crystal, space group, expt., method, V/N [Å^3/atom]
skutterudite EuOs4Sb12, -, -, LDA, 23.3
ZrI3 (zirconium(III) iodide), Pmmn, ZrI3 (P63/mcm): volume 37.78 Å³/atom (diffraction), HSE06+D3, 35.7
1T-NiTe2, P-3m1, volume 22.94 Å³/atom (diffraction), r²SCANh, 23.2
VMoO5, P4/n, volume 13.30 Å³/atom (diffraction), GGA-PBEsol, 13.7